DFT results

When BaSr3Ca2Mo2O12 (R3m) is calculated with HSE, the calculated E_gap is 3.4 eV. When orthorhombic CaNi2O4 (Cmcm, No. 63) is calculated with HSE, the calculated E_gap is 0.0 eV. We ran HSE on orthorhombic As2MnSr2 (Cmc2_1, No. 36) and found that its calculated E_gap is 1.7 eV. We ran HSE on BaCaGeS4 (P21/m) and found that its calculated E_gap is 3.4 eV. When Rb2NaCdF6 (Fm-3m) is calculated with HSE, the calculated E_gap is 0.2 eV. When CdNpCl6 (C2/m) is calculated with HSE, the calculated E_gap is 3.4 eV. We ran r²SCAN on orthorhombic Au4BaSr2 (Immm, No. 71) and found that its calculated E_gap is 0.0 eV. When tetragonal GeHRuY (P4/nmm, No. 129) is calculated with HSE, the calculated E_gap is 0.0 eV. We ran HSE on orthorhombic H7Rb3Ru (Fmm2, No. 42) and found that its calculated E_gap is 4.0 eV. When rhombohedral rubidium cadmium fluoride (R-3c, No. 167) is calculated with HSE, the calculated E_gap is 5.3 eV. When orthorhombic CuF8Na2Zn (Cmmm, No. 65) is calculated with HSE, the calculated E_gap is 0.5 eV. We ran HSE on CrTiV2O6 (R3) and found that its calculated E_gap is 1.4 eV. When monoclinic F4Li2OV (Cc, No. 9) is calculated with HSE, the calculated E_gap is 3.5 eV. We ran r²SCAN on tetragonal AgCu3O4 (P4_2/m, No. 84) and found that its calculated E_gap is 0.1 eV. When orthorhombic Cs3O2Tl (Pmmn, No. 59) is calculated with HSE, the calculated E_gap is 1.6 eV. When rhombohedral Cl6MnZr (R-3, No. 148) is calculated with HSE, the calculated E_gap is 4.0 eV. When monoclinic I8Na2Sn3 (C2/m, No. 12) is calculated with r2SCAN+rVV10, the calculated E_gap is 2.4 eV. When monoclinic Ag2Nb4O11 (Cc, No. 9) is calculated with r²SCAN, the calculated E_gap is 2.5 eV. When Ag2Nb4O11 (R3c) is measured, the band gap is 3.1 eV. We ran r2SCAN+rVV10 on monoclinic C15H18O3S (P2_1, No. 4) and found that its calculated E_gap is 4.0 eV. We ran r2SCAN+rVV10 on triclinic C20H12Br2N2 (P-1, No. 2) and found that its calculated E_gap is 2.6 eV. We ran r2SCAN+U on monoclinic Cl8InNpPb2 (P2/m, No. 10) and found that its calculated E_gap is 2.5 eV. We ran r2SCAN+rVV10 on triclinic CsS5SnTa (P-1, No. 2) and found that its calculated E_gap is 1.3 eV. When monoclinic F6LiNa2Ru (P2_1/c, No. 14) is calculated with HSE, the calculated E_gap is 2.7 eV. We ran HSE on monoclinic KMoRbSe4 (P2_1/m, No. 11) and found that its calculated E_gap is 1.7 eV. When Y2Nb4Al3C3 (C2/c) is calculated with r²SCAN, the calculated E_gap is 0.0 eV. We ran r2SCAN+U on MgZn4Co6O16 (Cm) and found that its calculated E_gap is 0.1 eV. We ran r²SCAN on rhombohedral Ba2Mg9Sr (R-3m, No. 166) and found that its calculated E_gap is 0.0 eV. We ran HSE on NaLi2PdF8 (P2/m) and found that its calculated E_gap is 3.3 eV. We ran r2SCAN+U on Rb3CeU2O9 (P3m1) and found that its calculated E_gap is 1.3 eV. When tetragonal CaFSe2Sn (P4/nmm, No. 129) is calculated with HSE, the calculated E_gap is 0.0 eV. We ran r²SCAN on cubic Ga4Mn3Ni9 (Pm-3m, No. 221) and found that its calculated E_gap is 0.0 eV. When triclinic Br6Cs2TiTl (P-1, No. 2) is calculated with HSE, the calculated E_gap is 2.5 eV.